compound; space group; case; experiment; method; remark; result
monoclinic CdAsP; C2; same cell size and shape as CdSbP; -; r2SCAN; -; "mean distance to the nearest neighbour 2.438 Å; mean distance from the As site to its 4 nearest neighbours 2.630 Å"
SnSi3O8; Immm; -2.25% uniaxial strain along [100]; -; PBEsol; -; volume 8.9 Å³/atom
Au8Bi2Sb; C2/m; -; -; PET-MAD-S 1.6 (machine-learned potential); -; "shear modulus (Hill average) 15.97 GPa; Young's modulus (Hill average) 45.61 GPa; Poisson's ratio (Hill average) 0.428; longitudinal speed of sound in a polycrystal 2.908 km/s; transverse speed of sound in a polycrystal 1.033 km/s; elastic Debye temperature 126.0 K"
trigonal Hf2C; P-3m1; same cell size and shape as Ta2C; -; r2SCAN; -; elastic Debye temperature 382.8 K
In2S; Fmm2; -; -; HSE06; -; theoretical band gap 0.00 eV
orthorhombic Al8Ni2PtIrRu4; Fmm2; -; -; r2SCAN; -; theoretical band gap 0.00 eV
triclinic ScInBrI3; P1; same cell size and shape as AuScBrI3; -; r2SCAN+rVV10; -; "mean distance to the nearest neighbour 2.723 Å; mean distance from the In site to its 2 nearest neighbours 3.055 Å"
trigonal Cd3BeMg2Se6; P3m1; -; -; PET-MAD-S 1.6 (machine-learned potential); -; formation energy -0.97 eV/atom
monoclinic CCl3F3Ge; C2/m; uniaxial strain ∥ [100]: +2%; -; rVV10; -; "energy relative to the unstrained cell 0.403 meV/atom; uniaxial stress, positive in tension 0.307 GPa"
tetragonal Al5Ni4Ta; P4/mmm; +1.5% isotropic strain within the (001) plane; -; rMS-RPBEl; -; theoretical band gap 0.00 eV
monoclinic Mo2TiSi3Ge3; C2; uniaxial strain ∥ [010]: -1.2%; -; HSE06; -; density of states within about 0.2 eV of the Fermi level 0.192 states/eV per atom
cubic Mg6W; Fm-3m; -; -; PET-OMAD-S (machine-learned potential); -; "longitudinal speed of sound in a polycrystal 5.149 km/s; transverse speed of sound in a polycrystal 2.950 km/s; elastic Debye temperature 351.5 K"
monoclinic HfLi2K2S4; C2/m; [010], [001] shear strain component = +3.38%; -; PET-OMat-S+D3(BJ) (machine-learned potential); -; "energy relative to the unstrained cell 1.233 meV/atom; shear stress 0.567 GPa"
hexagonal Sn2Ta; P6_222; -; Sn2Ta (Fddd): volume 22.04 Å³/atom (diffraction); r2SCAN; -; volume 20.5 Å³/atom
mitrofanovite Pt3Te4; -; -; volume 23.21 Å³/atom (diffraction); MACE-MPA-0 (machine-learned potential); -; volume 25.1 Å³/atom
HfRuNi4; F-43m; -; -; PET-OMat-S (machine-learned potential); -; "shear modulus (Hill average) 94.65 GPa; Young's modulus (Hill average) 245.1 GPa; elastic constant C11 313.4 GPa; elastic constant C12 142.2 GPa; elastic constant C44 101.2 GPa; Poisson's ratio (Hill average) 0.295"
monoclinic C7H7NO2S4; P2_1/c; at 2 GPa; -; MGGAC; doubtful; electron effective mass 2.93 m_e
Re3S5Se; P3m1; -; -; LDA; -; density of states within about 0.2 eV of the Fermi level 0.980 states/eV per atom
MnSiAl2; I4/mmm; -; -; LDA; -; magnetic moment 0.35 μB/atom
tetragonal V2Ba2O5; P4/mmm; -; -; PBEsol; -; volume 13.3 Å³/atom
rhombohedral GaRu2Mn; R-3m; +0.75% isotropic strain within the (10-10) plane; -; PET-OMat-S (machine-learned potential); -; "energy relative to the unstrained cell 1.874 meV/atom; mean in-plane stress, positive in tension 2.951 GPa"
trigonal FeCdRbCsH6; P3m1; -; -; r2SCAN; -; "elastic constant C33 138.2 GPa; elastic constant C44 6.79 GPa; Poisson's ratio (Hill average) 0.264; longitudinal speed of sound in a polycrystal 3.258 km/s; transverse speed of sound in a polycrystal 1.846 km/s; elastic Debye temperature 240.9 K"
β-tellurium(IV) oxide; Pbca; +1.6% axial strain along [001] at fixed cross-section; -; rev-vdW-DF2; -; "energy relative to the unstrained cell 0.306 meV/atom; uniaxial stress, positive in tension 0.729 GPa"
monoclinic Pd3RuGe4; Pm; +3% biaxial strain in (001), no Poisson relaxation; -; r2SCAN; -; "mean distance to the nearest neighbour 2.509 Å; shortest distance from Ru to its first shell of neighbours 2.460 Å; longest distance from Ru to its first shell of neighbours 2.630 Å"
bcc potassium metal; -; -; bulk modulus 3.2 GPa (experimental value quoted from Kittel's table); r2SCAN; -; bulk modulus 3 GPa
rhombohedral FeLa2LiO6; R-3; uniaxial strain ∥ [0001]: +1.5%; -; HSE06; not the ground state; magnetic moment 0.30 μB/atom
rhombohedral PtHgF6; R-3; -; -; r2SCAN-L; doubtful; hole mass (harmonic mean over directions) 3.161 m_e
orthorhombic WSi2 (tungsten silicide); Pnma; +1.6% isotropic strain within the (001) plane; WSi2 (hexagonal, P6222): band gap 0.4 eV (film, resistivity vs temperature); r2SCAN; -; theoretical band gap 0.00 eV
hexagonal molybdenum monophosphide; -; -; volume 14.35 Å³/atom (diffraction); PBEsol+SOC; -; volume 14.1 Å³/atom
cubic PbSiO3 (lead(II) metasilicate); Pm-3m; -; PbSiO3 (alamosite, P2/c): formation enthalpy -1144.9 kJ/mol (298.15 K); WC; -; formation energy -1.89 eV/atom
rhombohedral CdNaI3; R-3; -1% isotropic strain within the (0001) plane; -; GLLB-SC; -; theoretical smallest direct gap 4.123 eV
orthorhombic ordered Ba0.25Ca0.75S; Cmmm; -; -; BLYP; -; formation energy -2.40 eV/atom